At the DFT-LDA level, Ta2ZnSn (Pmmm) (remark: doubtful) shows a mean Fermi velocity of 4.333 10⁵ m/s. According to GGA-PBEsol, simple cubic As has a mean Fermi velocity of 16.40 10⁵ m/s. At the DFT-LDA level, rhombohedral AlILiP (No. 160) shows a mean Fermi velocity of 2.858 10⁵ m/s. At the GGA-PBE level, cubic Al3Au (No. 225) (with the lattice vectors of AuGa3) shows a mean Fermi velocity of 10.51 10⁵ m/s. At the GGA-PBE level, monoclinic Co2CuRu (No. 8) (+1.5% equibiaxial strain in (100)) shows a mean Fermi velocity of 2.374 10⁵ m/s, a spin polarisation near the Fermi level of -35.48 %, a largest spin moment on one atom of 1.807 μB and an energy relative to the unstrained cell of 6.354 meV/atom. According to GGA-PBE, CsCl-type RuZr (under 2 GPa pressure) (remark: doubtful) has a mean Fermi velocity of 6.472 10⁵ m/s. According to PBE+D3(BJ), TaAs2 (I4/mmm) (remark: doubtful) has a mean Fermi velocity of 8.995 10⁵ m/s. According to r²SCAN, Ga3Li (Pm-3m) (-2.4% biaxial strain in the (111) plane) (remark: doubtful) has a mean Fermi velocity of 13.12 10⁵ m/s. At the DFT-LDA level, cubic InLi2Sn (No. 225) (under 8 GPa pressure) (remark: doubtful) shows a mean Fermi velocity of 11.93 10⁵ m/s. At the r²SCAN level, orthorhombic Te (No. 51) (remark: doubtful) shows a mean Fermi velocity of 11.56 10⁵ m/s. At the GGA-PBEsol level, TaN (P63/mmc) (remark: doubtful) shows a mean Fermi velocity of 4.389 10⁵ m/s. At the r²SCAN level, B2 IrAl (Pm-3m) shows a mean Fermi velocity of 5.044 10⁵ m/s and a melting point of 2664 K. In the lab, it shows a melting point of 2393 K (phase-diagram study by thermal analysis). At the WC level, hcp Ti (uniaxial [1-100] strain of +0.5%) (remark: doubtful) shows a mean Fermi velocity of 2.501 10⁵ m/s. According to GGA-PBEsol, Ru3Ir (Pmm2) (remark: doubtful) has a mean Fermi velocity of 5.519 10⁵ m/s. According to PBE+SOC, B2 AlPd (remark: doubtful) has a mean Fermi velocity of 9.919 10⁵ m/s. According to PW91, NiAs-type CrSb (P63/mmc) (no spin) (remark: doubtful) has a mean Fermi velocity of 1.861 10⁵ m/s. At the vdW-DF-cx level, orthorhombic FeMnNi (No. 44) (ε_biax = +2.4% in the (001) plane, all other strains zero) (remark: doubtful) shows a mean Fermi velocity of 2.136 10⁵ m/s. According to rSCAN, orthorhombic Ag3Au (No. 65) (remark: doubtful) has a mean Fermi velocity of 11.97 10⁵ m/s. At the rSCAN level, MoAl (Cmmm) (+1.5% uniaxial strain along [100]) (remark: doubtful) shows a mean Fermi velocity of 6.412 10⁵ m/s. At the GGA-PBE level, NaCl-type AgF shows a mean Fermi velocity of 2.006 10⁵ m/s. According to PBE+D3(BJ), tetragonal In3Mg (No. 123) (optimized from a Cmmm geometry) (remark: doubtful) has a mean Fermi velocity of 9.384 10⁵ m/s. According to DFT-LDA, hexagonal HfN (No. 194) (ε_biax = -3% in the (0001) plane, all other strains zero) (remark: doubtful) has a mean Fermi velocity of 5.268 10⁵ m/s. According to GGA-PBE, hexagonal MnS (No. 194) has a mean Fermi velocity of 2.777 10⁵ m/s and a largest spin moment on one atom of 2.979 μB. In the lab, MnS (α, Fm-3m) shows an ordered moment of 5 μB (for Mn, 4.2 K). According to PBE+D3, trigonal CuGaO2 (No. 156) has a mean Fermi velocity of 1.337 10⁵ m/s, a spin polarisation near the Fermi level of -31.81 % and a largest spin moment on one atom of 0.139 μB. According to r²SCAN, L12 Pt3V (-1% equibiaxial strain in (111)) (remark: doubtful) has a mean Fermi velocity of 3.125 10⁵ m/s. At the GGA-PBEsol level, B2 CuPd (Pm-3m) (+1% biaxial strain in the (001) plane) shows a mean Fermi velocity of 3.654 10⁵ m/s, an energy relative to the unstrained cell of 0.822 meV/atom and a mean in-plane stress, positive in tension of 1.019 GPa. At the GGA-PBEsol level, orthorhombic Nb2SSi (No. 44) (with the lattice vectors of Nb2GeS) shows a mean Fermi velocity of 3.152 10⁵ m/s. At the LAK level, tetragonal N2TiW (No. 123) (remark: doubtful) shows a mean Fermi velocity of 6.458 10⁵ m/s. According to rSCAN, rhombohedral CuIn3 (No. 166) (remark: doubtful) has a mean Fermi velocity of 11.57 10⁵ m/s. At the GGA-PBE level, tetragonal SSeZn2 (No. 123) (remark: doubtful) shows a mean Fermi velocity of 4.097 10⁵ m/s. At the r²SCAN level, trigonal Ag2AlPd (No. 156) (under 2.5 GPa pressure) (remark: doubtful) shows a mean Fermi velocity of 9.200 10⁵ m/s. At the SCAN level, trigonal CuGaOSe (No. 156) (remark: doubtful) shows a mean Fermi velocity of 3.493 10⁵ m/s.